{"formula": "gamma-molybdenum monocarbide", "case": "+0.75% [11-20] uniaxial strain", "xc": "PBE", "average DOS within approximately ±0.2 eV of the Fermi level [states/eV per atom]": 0.216, "Fermi velocity averaged over the Fermi surface [10⁵ m/s]": 5.568, "intraband plasma frequency ωp (isotropic average) [eV]": 4.153, "⟨ρλ⟩ (orientational average) [10⁻¹⁶ Ω m²]": 16.63, "strain energy [meV per atom]": 0.986, "σ (uniaxial, tension positive) [GPa]": 3.947}
{"formula": "titanium monosulfide", "sg": "P-6m2", "xc": "revTPSS", "remark": "doubtful", "average DOS within approximately ±0.2 eV of the Fermi level [states/eV per atom]": 0.167}
{"formula": "TaCo2Al", "sg": "P4/mmm", "case": "lattice parameters set to TaRu2Al values", "xc": "r2SCAN", "average DOS within approximately ±0.2 eV of the Fermi level [states/eV per atom]": 0.349, "Fermi velocity averaged over the Fermi surface [10⁵ m/s]": 4.248, "spin polarization ratio near the Fermi energy [%]": 69.81, "highest spin moment of any atom [μ_B]": 1.292, "observed": "unstrained TaCo2Al (Fm-3m): ordered moment = 0.75 μB (for Co)"}
{"formula": "TiP-type zirconium monoarsenide", "case": "+1% (0001) biaxial strain", "xc": "PBEsol", "average DOS within approximately ±0.2 eV of the Fermi level [states/eV per atom]": 0.316, "strain energy [meV per atom]": 2.266, "average in-plane stress (tensile positive) [GPa]": 1.766}